DFT results

Calculations on Ge<sub>2</sub>Te<sub>3</sub> (P-31c) with r2SCAN meta-GGA yield a mean atomic volume of 36.1 A^3/atom.
With r2SCAN meta-GGA, we obtain for BaCaO2 (I4_1/amd, No. 141) a formation energy per atom of -2.87 eV per atom.
With HSE06 hybrid DFT, we obtain for sodium triniobate (P2<sub>1</sub>/c) a calculated VBM–CBM gap of 4.63 eV.
With r2SCAN meta-GGA, we obtain for copper(II) metavanadate (P-1) (remark: the magnetic order is undecided) a largest atom-resolved magnetic moment of 0.65 μB, a magnetization of 0.11 T and a min(E<sub>non</sub>-FM) − E<sub>FM</sub> of 0.0 meV per magnetic atom. In the lab, CuV2O6 (P-1) shows an ordered moment of 0.72 μB (for Cu, assuming one of two possible magnetic structures, extrapolated to 0 K, by neutron diffraction, on a powder).
With DFT-LDA, we obtain for the (10-12) surface plane of Ti<sub>4</sub>CdN<sub>3</sub> (P6<sub>3</sub>/mmc) a WF of 3.59 eV.
Calculations on Mo<sub>3</sub>Nb<sub>8</sub>CoO<sub>32</sub> (P1) with r2SCAN meta-GGA yield a bulk elastic modulus of 128 GPa.
With HSE06 hybrid DFT, we obtain for HfZn<sub>2</sub>O<sub>4</sub> (C2/m) a mean atomic volume of 12.9 A^3/atom.
Calculations on a neutral vacancy on the oxygen sublattice (V<sub>O</sub>) in tetragonal strontium titanium trioxide (I4/mcm) (O-rich) with r2SCAN meta-GGA yield a defect formation energy of 5.05 eV.
Calculations on HfSc<sub>4</sub>N<sub>4</sub> (I4/m) with r2SCAN+rVV10 yield a net magnetic moment μ of 0.00 μB per atom.
Calculations on Bi<sub>2</sub>W<sub>3</sub>O<sub>16</sub>Te<sub>2</sub> (C2/c) with r2SCAN+rVV10 yield a net magnetic moment μ of 0.00 μB per atom.
Calculations on Mg16B144AsN15 (R3m) (no spin) with r2SCAN meta-GGA yield a formation energy per atom of -0.41 eV per atom.
Calculations on RhNb<sub>4</sub> (R-3m) with r2SCAN meta-GGA yield a net magnetic moment μ of 0.00 μB per atom.